ordered PbS0.8Se0.2 [No. 12] | DFT-PBE | shortest interatomic distance d_min 2.984 Å
strontium iodide [No. 62], (100) face, t_film = 12.6 Å | MACE-MPA-0 (machine-learned potential) | surface formation energy 0.1 J/m2
LaB6 [Pm-3m], Nd substituting for La, 1 in 4 | DFT-r2SCAN | electronic density of states near the Fermi level (within about 0.4 eV) 0.126 states/eV per atom
WMoVS6 [No. 8], two-dimensional crystal, 2-layer slab | DFT (LDA) | E_vac − EF 6.1 eV
BaCa2Ta3O9 [No. 164] | DFT-PBEsol | E_form -2.9 eV/atom
Pt2Al3 [No. 164], (10-10) face, t_film = 7.3 Å | DFT-PBEsol | E_vac − EF 4.8 eV
silver carbonate [No. 11], (001) face, t_film = 14.8 Å | DFT-PBE | conduction band minimum below the vacuum level 5.5 eV
HfSi4C5 [No. 82], (100) face, t_film = 14.1 Å | DFT (LDA) | conduction band minimum below the vacuum level 5.2 eV
SnGeSiN4, film, in (100) orientation,, slab thickness of about 14 Å, indexed in the ordered cell, Sn atoms nearest the surface replaced with Zr | DFT-PBEsol | E_vac − EF 4.1 eV
BaSrTiO4 [No. 107], neutral missing O atom (site 1 of 3), 35-atom simulation cell | LDA+U (remark: doubtful: the moment doesn't fit the electron count, so bands are partly filled on this k-mesh) | total spin magnetic moment of the cell 1.773 Bohr magnetons | largest local magnetic moment (spin contribution) 0.306 Bohr magnetons
gallium phosphide, (110) face, t_film = 5.8 Å | HSE06@PBE | conduction band minimum below the vacuum level 4.8 eV [lab value: electron affinity = 3.74 eV ((110) face, photoemission ionisation energy less the band gap)]
L10 NiFe [P4/mmm], (110) surface, 8.7 Å film | DFT-r2SCAN | E_vac − EF 4.6 eV
HfZr2TiSi4 [No. 6], neutral missing Hf atom, 32-atom simulation cell | DFT-PBE | electronic density of states near the Fermi level (within about 0.4 eV) 0.438 states/eV per atom
Cd6S5Se [No. 8] | DFT-r2SCAN | E_form -0.8 eV/atom
W2MoSi6 [No. 21], (001) face, t_film = 6.6 Å | r2SCAN+D3(BJ) | surface formation energy 2.6 J/m2
Si3C2Ge [Pmm2], neutral Si vacancy (site 2 of 4), 24-atom cell | DFT-PBEsol | electronic density of states near the Fermi level (within about 0.4 eV) 0.186 states/eV per atom
3R-molybdenum disulfide, two-dimensional crystal, 4-layer slab | DFT-PBEsol | electron band mass 0.70 m₀
Sc2GaAl3N6 [No. 12], (100) face, t_film = 9.1 Å | DFT-PBE | ionization energy 3.9 eV
Si2CN4 [No. 41], (100) face, t_film = 13.8 Å | DFT-PBEsol | theoretical bandgap energy 3.7 eV
hcp Zn [P63/mmc] | DFT (LDA) | electronic density of states near the Fermi level (within about 0.4 eV) 0.190 states/eV per atom
NiO [Fm-3m], (110) surface, 7.4 Å film | optB86b-vdW (remark: not the ground state; doubtful: it includes the strain energy of another functional's geometry) | surface formation energy 1.2 J/m2
TiTaNbC3 [No. 156], (11-20) face, t_film = 9.3 Å | DFT-PBE (remark: doubtful: it includes the strain energy of another functional's geometry) | surface formation energy 3.3 J/m2
Zr5AlSn3 [No. 193] | WC | electronic density of states near the Fermi level (within about 0.4 eV) 0.640 states/eV per atom
TaNbO5 [No. 6], Mo-on-Ta substitution, 1-in-4 replacement | DFT-PBE (remark: doubtful) | energy of substitution 3.6 eV
MnP-type nickel germanide | DFT-PBEsol | cell length a 5.316 Å | cell length b 3.440 Å | unit-cell edge length c 5.734 Å | mass per unit volume 8.319 g cm⁻³ | mean nearest-neighbour distance 2.322 Å | shortest interatomic distance d_min 2.322 Å [lab value: a = 5.381, b = 3.428, c = 5.811 Å (on the paper's own axes)]
MgCu3 [No. 166], (11-20) face, t_film = 8.1 Å | revPBE | electronic density of states near the Fermi level (within about 0.2 eV) 0.341 states/eV per atom
WCu [No. 129] | DFT-PBEsol | electronic density of states near the Fermi level (within about 0.2 eV) 0.536 states/eV per atom
In2Al3Sb5 [R3m] | DFT-PBEsol | cell length a 4.454 Å | unit-cell edge length c 54.55 Å | mass per unit volume 4.886 g cm⁻³ | mean nearest-neighbour distance 2.692 Å | shortest interatomic distance d_min 2.656 Å
WAsBr [P63mc] | rev-vdW-DF2 | volume per atom 21 Å^3/atom
Hf4N3 [No. 139], (100) face, t_film = 9.0 Å | DFT-PBEsol | surface formation energy 1.8 J/m2
Sc5Al3N8 [P-6m2], neutral N vacancy (site 2 of 5), 48-atom cell | TPSS (remark: doubtful) | total spin magnetic moment of the cell 0.012 Bohr magnetons | largest local magnetic moment (spin contribution) 0.001 Bohr magnetons
In3GaAl4P6As2 [No. 6] | DFT-PBEsol | volume per atom 23 Å^3/atom